Crystal & Space group & System & Theory & Remark & Result & experiment \\
\hline
rhombohedral SrPtAl$_{2}$ & R3m, No. 160 & - & r2SCAN & - & ρ(300 K) 24 micro-ohm cm & - \\
orthorhombic MgLaMn$_{2}$Al & F222, No. 22 & - & PET-OMat-S (machine-learned potential) & doubtful: it relaxed to a cell whose proportions differ from the given one's by over 8% & average volume per atom 21 Å³/atom & - \\
trigonal TiMoSSe$_{3}$ & P3m1, No. 156 & +1.6% biaxial strain in (0001), no Poisson relaxation & PBEsol+DMFT & - & largest long-lived d-shell local moment in the paramagnetic state 0.113 Bohr magnetons; largest instantaneous d-shell moment m$_{inst}$ 1.772 Bohr magnetons; quasi-particle mass in units of the bare band mass 1.109 & - \\
Al$_{2}$Li$_{2}$S$_{3}$Se & C2 & - & PET-OMat-S (machine-learned potential) & - & average volume per atom 21 Å³/atom & - \\
monoclinic ordered Sc$_{0.5}$Al$_{0.5}$N & C2/m, No. 12 & uniaxial strain ε = +2% along [100] & WC & - & E$_{strained}$ − E$_{unstrained}$ 5.665 meV/atom; uniaxial stress (+ tensile, − compressive) 9.115 GPa & - \\
tetragonal Ni$_{5}$SiAs & P4/mmm, No. 123 & uniaxial ε_[001] = +1%, ε$_{⊥}$ = 0 & r2SCAN & without LO-TO splitting & highest Γ-point phonon frequency 322 cm⁻¹ & - \\
orthorhombic RbNa$_{2}$H$_{3}$ & Immm, No. 71 & - & LDA & - & formation energy per atom -0.3 eV per atom & - \\
CuBiS2 & Pnma & at 4.5 GPa & PET-MAD-S 1.6 (machine-learned potential) & - & isotropic average of the lattice thermal conductivity tensor at 300 K 2.884 W m-1 K-1; average κ$_{L}$ at 300 K (isotopically pure) 2.892 W m-1 K-1 & CuBiS2 (Pnma) at ambient pressure: thermal conductivity 0.5 W/(m K) (300 K) \\
YFe2P2 & I4/mmm & - & HSE12s & - & lowest zone-centre optic mode frequency (negative when imaginary) 179.3 cm⁻¹ & - \\
tetragonal Ta$_{4}$Cr$_{3}$RuN$_{4}$ & I4mm, No. 107 & - & r2SCAN & doubtful & density of states within about 0.4 eV of the Fermi energy 0.447 states/eV per atom & - \\
tetragonal Rh$_{3}$IrAl$_{4}$ & P4/mmm, No. 123 & - & PBEsol & without LO-TO splitting & highest Γ-point phonon frequency 423 cm⁻¹ & - \\
cubic ErPdSb & F$\bar{4}$3m, No. 216 & - & HSE06 & without LO-TO splitting & highest Γ-point phonon frequency 150 cm⁻¹ & - \\
Cs2KRbAg2Sb2 & Pm & - & HSE06 & - & average volume per atom 40 Å³/atom & - \\
rhombohedral ordered Al$_{0.4}$Ga$_{0.6}$P$_{0.8}$Sb$_{0.2}$ & R3m, No. 160 & - & SevenNet-l3i5 (machine-learned potential) & - & K$_{0}$ 69 GPa & - \\
Fr3CsCuBr3 & Amm2 & - & r2SCAN & - & max. Γ phonon freq. (computed cell) 79.14 cm⁻¹; energy relative to the composition-weighted average of Fr$_{4}$CuBr$_{3}$ and Cs$_{4}$CuBr$_{3}$ in their Cmmm forms 0.986 meV/atom & - \\
tetragonal MoCo & P4/mmm, No. 123 & - & BEEF-vdW & - & density of states within about 0.2 eV of the Fermi energy 0.690 states/eV per atom; Fermi-surface average of v$_{F}$ 5.037 10⁵ m/s & - \\
ZnAl2Se4 & P-42m & - & PET-OMat-S (machine-learned potential) & - & average volume per atom 25 Å³/atom & ZnAl2Se4 (I-4): volume 23.58 Å³/atom (diffraction) \\
hexagonal Ba$_{2}$AgCuP$_{2}$ & P$\bar{6}$m2, No. 187 & - & LDA & - & density of states within about 0.2 eV of the Fermi energy 0.110 states/eV per atom & - \\
monoclinic AgZnAlTe$_{3}$ & Cm, No. 8 & - & HSE06 & - & theoretical lowest direct bandgap 1.540 eV & - \\
tetragonal Au$_{2}$In$_{3}$Sn & P$\bar{4}$m2, No. 115 & - & HSE06 & - & lowest zone-centre optic mode frequency (negative when imaginary) 52.20 cm⁻¹ & - \\
Zr8Co2FeNi & P422 & - & PET-OMat-S (machine-learned potential) & - & elastic modulus C$_{44}$ 21.46 GPa; Poisson's ratio (Hill) 0.426; aggregate compressional wave velocity V$_{P}$ 4.349 km s⁻¹; speed of sound (shear waves, polycrystal) 1.557 km s⁻¹; θ$_{D}$ from elastic constants 198.8 K & - \\
monoclinic Sc$_{2}$NbVO$_{7}$ & Cm, No. 8 & - & HSE06 & doubtful: the cell and its end members may not have kept one structure & energy relative to the composition-weighted average of Sc$_{2}$V$_{2}$O$_{7}$ and Sc$_{2}$Nb$_{2}$O$_{7}$ in their C2/m forms -116.8 meV/atom & - \\
hexagonal Ni$_{3}$Sn & - & - & r2SCAN+rVV10 & - & formation energy per atom -0.2 eV per atom & formation enthalpy -97.3 kJ/mol (298 K) \\
tetragonal KLiMgTe$_{2}$ & I$\bar{4}$m2, No. 119 & - & PBEsol & - & hole eff. mass (directional harmonic avg.) 0.656 m_0; G$_{H}$ 7.89 GPa; E$_{Hill}$ 20.91 GPa; elastic modulus C$_{11}$ 45.86 GPa; elastic modulus C$_{12}$ 6.87 GPa & - \\